Calculated properties

| compound | space group | case | experiment | functional | remark | V/N [Å^3/atom] |
|---|---|---|---|---|---|---|
| VMoGe4 | Cmmm | periodic 1/1 multilayer | - | PBEsol | - | 14.6 |
| HfW2N | P4/nmm | - | - | HSEsol | - | 13.6 |
| vanadium diselenide | P-3m1 | - | - | rev-vdW-DF2 | - | 19.7 |
| CdI2-type germanium disulfide | - | - | GeS2 (I-42d): volume 22.88 Å³/atom (diffraction) | rVV10 | - | 20.4 |
| Zr4TeSSe6 | Pm | - | - | rev-vdW-DF2 | - | 26.1 |
| ordered La2Se1.5S1.5 | Pm | periodic 1/1 multilayer | - | PBEsol | - | 27.7 |
| SrCaTi2O6 | P4/mmm | periodic 1/1 multilayer | - | vdW-DF-cx | - | 11.7 |
| ZrTiNb4Cd2 | Pmmm | periodic 2/2 multilayer | - | HSE06 | - | 18.7 |
| titanium monosulfide | P-6m2 | - | TiS (R-3m): volume 14.86 Å³/atom (diffraction) | MS2 | - | 14.8 |
| YGaGe | P2/c | periodic 2/2 multilayer | - | PBEsol | - | 21.3 |
| MoWCoNi | P4/nmm | 1 + 1 superlattice | - | r²SCAN | doubtful | 13.1 |
| HfZrRh2Pd2Ag2 | Pmmm | 2 + 2 superlattice | - | PBEsol | - | 15.8 |